Calculated properties

| compound | symmetry | system | theory | remark | result | lab value |
|---|---|---|---|---|---|---|
| chalcopyrite-type GeP₂Zn | - | -1.5% biaxial strain in the (110) plane, other dimensions held | vdW-DF2 | - | hole mass (harmonic mean over directions) 0.124 m_e; energy relative to the unstrained cell 5.171 meV/atom; mean in-plane stress, positive in tension -2.397 GPa | unstrained GeP2Zn (I-42d): hole mass = 0.5 m_e (260 to 430 K, transport) |
| triclinic Ag₄Se₂Te | P1, #1 | +2% uniaxial strain along [100] | DFT (PBEsol) | - | lattice constant a 6.062 Å; lattice constant b 6.547 Å; lattice constant c 8.753 Å; density 7.646 g/cm³; mean distance to the nearest neighbour 2.585 Å; shortest distance from Te to its first shell of neighbours 2.676 Å | - |
| BaTa2Se2S4 | Cm | at 2 GPa | evGW0@r2SCAN | - | computed band gap 1.98 eV | - |
| Sr2TeSe2 | I4/mmm | at 2 GPa | hybrid DFT (HSE06) | - | volume 29.5 Å³/atom | - |
| cubic Ni₅O₈ | F4̄3m, #216 | - | r2SCAN+rVV10 | doubtful | volume 9.7 Å³/atom | - |
| monoclinic Ca₄O₅S₃Sn₂ | Pm, #6 | +0.5% biaxial strain in the (001) plane | DFT (r2SCAN) | - | energy relative to the unstrained cell 0.327 meV/atom; mean in-plane stress, positive in tension 0.769 GPa | - |
| rhombohedral FeRh₄ | R3̄m, #166 | at 12 GPa | TASK | doubtful: the run may have ended in a false, metastable or unconverged electronic or spin state | spin polarisation near the Fermi level -13.68 %; largest spin moment on one atom 3.159 μB | - |
| cubic GaHf₄O₈ | F4̄3m, #216 | - | DFT (PBEsol) | without LO-TO splitting | highest zone-center phonon frequency 574 cm-1 | - |
| InRuNi2C | P4/mmm | - | AM05 | - | density of states within about 0.2 eV of the Fermi level 0.512 states/eV per atom | - |
| monoclinic C₄H₆N₆O₃ | C2/c, #15 | +2.4% biaxial strain in the (001) plane | HISS | - | computed smallest direct gap 4.152 eV | - |
| tetragonal Au₄Hf | I4/m, #87 | on the lattice of TiAu4 | DFT (PBEsol) | - | computed band gap 0.00 eV | - |
| trigonal Hf₃S₄SeTe | P3m1, #156 | +1.6% biaxial strain in the (0001) plane | r2SCAN+D3(BJ) | - | strain normal to the (0001) plane -0.800 % | - |
| VMo2S4Te2 | P3m1 | - | rev-vdW-DF2 | - | density of states within about 0.2 eV of the Fermi level 0.368 states/eV per atom; spin polarisation near the Fermi level -37.46 %; largest spin moment on one atom 0.583 μB | - |
| PdN2F14 | I4/m | +4.5% biaxial strain in the (001) plane, other dimensions held | DD-RSH-CAM | - | computed smallest direct gap 9.836 eV | - |
| Ca3Au2Zn2Sb4 | P-3m1 | +1.2% biaxial strain in the (0001) plane | DFT (r2SCAN) | - | lattice constant a 4.643 Å; lattice constant c 15.44 Å; density 6.520 g/cm³; mean distance to the nearest neighbour 2.879 Å; shortest distance from Sb to its first shell of neighbours 2.691 Å; longest distance from Sb to its first shell of neighbours 2.770 Å | - |
| BaNiS3 | P63/mmc | - | PET-OMat-S (machine-learned potential) | without LO-TO splitting | highest zone-center phonon frequency 338 cm-1 | - |
| orthorhombic Mo₅Ti₃ | Imm2, #44 | - | DFT (r2SCAN) | - | volume 15.7 Å³/atom | - |
| Pb3HfTi2O9 | P4/mmm | at 1.5 GPa | DFT (PBEsol) | - | volume 12.6 Å³/atom | - |
| MgCd7S5Se3 | P3m1 | - | DFT (r2SCAN) | - | volume 26.4 Å³/atom | - |
| ScNbF8 | Amm2 | - | rev-vdW-DF2 | - | formation energy -3.47 eV/atom | - |
| infinite-layer CuO₂Sr | - | - | CHGNet 0.3.0 (machine-learned potential) | - | volume 13.6 Å³/atom | - |
| monoclinic C₂H₉N₁₁O₈ | C2/c, #15 | at 2 GPa | vdW-DF3-opt2 | - | volume 8.4 Å³/atom | C2H9N11O8 (C2/c) at ambient pressure: volume = 9.15 Å³/atom (85 K, diffraction) |
| tetragonal Co₄PdSc₅ | P4/mmm, #123 | - | DFT (r2SCAN) | - | formation energy -0.39 eV/atom | - |
| orthorhombic Au₂BiK₄P | Amm2, #38 | +2% uniaxial strain along [100], other dimensions held | DFT (r2SCAN) | - | computed band gap 1.24 eV | - |
| Ba2Sr2PbGeS8 | Pm | - | DFT (PBEsol) | - | volume 27.1 Å³/atom | - |
| La2AsN | P4/mmm | +2.4% uniaxial strain along [110] | SevenNet-0 (machine-learned potential) | - | volume 24.8 Å³/atom | - |
| orthorhombic MgO₃V | Cmcm, #63 | - | DSH | - | net magnetic moment 0.20 μB/atom | - |
| Pb3O4 | Pbam | - | DFT (r2SCAN) | - | volume 17.0 Å³/atom | Pb3O4 (P42/mbc): volume = 18.20 Å³/atom (293 K, diffraction) |
| TiAlO3 | R-3 | +1.5% biaxial strain in the (0001) plane, other dimensions held | DFT (r2SCAN) | doubtful | energy relative to the unstrained cell 6.985 meV/atom | - |
| orthorhombic ordered SnSe₀.₅Te₀.₅ | Pmn2₁, #31 | +1.6% uniaxial strain along [100] | hybrid DFT (HSE06) | - | computed band gap 0.85 eV | - |
| Pt3Si | Pm-3m | - | DFT (PBEsol) | - | elastic constant C44 78.51 GPa; Poisson's ratio (Hill average) 0.377; longitudinal speed of sound in a polycrystal 4.486 km/s; transverse speed of sound in a polycrystal 1.991 km/s; elastic Debye temperature 274.8 K | - |
| PbH3Br | Cmc21 | at 2.5 GPa | PET-OMat-S+D3(BJ) (machine-learned potential) | - | volume 16.3 Å³/atom | - |